DFT results

Formula; Space group; System; lab value; Method; Result
hexagonal YPdSb; P63mc; -; -; r2SCAN+rVV10; B0 98 GPa
monoclinic Ca2Ta2C3; C2/m; (001) face; -; r2SCAN; electron work function 2.8 eV
triclinic Sn7Nb12O44; P-1; (10-1) face; -; r2SCAN; surface formation energy 1.2 J/m²
tetragonal indium antimonate; P4/m; -; -; HSE06; calculated band gap 3.2 eV
monoclinic NdYBI2Br6; C2; -; -; r2SCAN; formation enthalpy -1.6 eV per atom
Ni6Mo2Sb2O17; R32; -; -; r2SCAN+U+rVV10; cell volume per atom 12 Å³/atom
hexagonal Cu3Sn; P63/mmc; -; Cu3Sn (Cmcm): band gap = 0 eV (metallic, no gap); r2SCAN+rVV10; calculated band gap 0.0 eV
orthorhombic SrCa2Cu2ZnSi3; Cmcm; -; -; LDA; average vacancy-set energy 1.98 eV